Simulation summary

NiAs-type beryllium telluride in #194, 20 GPa
functional: DFT (PBEsol)
average volume per atom: 16 Å^3/atom

3R-gallium selenide, 1.5 GPa
functional: r2SCAN+rVV10
average volume per atom: 24 Å^3/atom
lab value: GaSe (P63/mmc) at ambient pressure: volume = 24.24 Å³/atom (diffraction)

NpBr3 (neptunium tribromide) in #176, (0001)-plane biaxial strain: +1.6%
functional: hybrid DFT (HSE06)
average volume per atom: 31 Å^3/atom
lab value: unstrained NpBr3 (P63/m): volume = 29.73 Å³/atom (diffraction)

HfTiSe2Te2 in P-3m1
functional: r2SCAN+D3(BJ)
average volume per atom: 26 Å^3/atom

intermetallic CaPb3 in #221
functional: DFT (PBEsol)
average volume per atom: 29 Å^3/atom
lab value: volume = 29.25 Å³/atom (diffraction)

cubic double perovskite ScPb2TaO6, 12 GPa
functional: DFT (PBEsol)
average volume per atom: 13 Å^3/atom

Mo3NbSe8 in P-6m2
functional: rev-vdW-DF2
average volume per atom: 21 Å^3/atom

Rh2Co in C2/m
functional: BEEF-vdW
average volume per atom: 13 Å^3/atom

C3 Hf3 N1 V1 in #160
functional: r2SCAN+D3(BJ)
average volume per atom: 11 Å^3/atom

indium lead antimonide (InPbSb) in #186
functional: TM
average volume per atom: 30 Å^3/atom

magnesium zinc mercury telluride (MgZn3Hg2Te6) in #5, (001)-plane biaxial strain: +0.8%
functional: hybrid DFT (HSE06)
average volume per atom: 32 Å^3/atom

intermetallic AlYAu2 in #225
functional: WC
average volume per atom: 19 Å^3/atom

intermetallic Ta5Fe4Cu in #123
functional: hybrid DFT (HSE06)
remark: doubtful
average volume per atom: 15 Å^3/atom

Cu2VSeS3 in Cm
functional: rev-vdW-DF2
average volume per atom: 21 Å^3/atom

strontium magnesium indium germanide (SrMg2InGe) in #107, 3 GPa
functional: DFT (r2SCAN)
average volume per atom: 24 Å^3/atom

Cu2SiTe3 in Imm2, at 2 GPa
functional: DFT (PBEsol)
average volume per atom: 25 Å^3/atom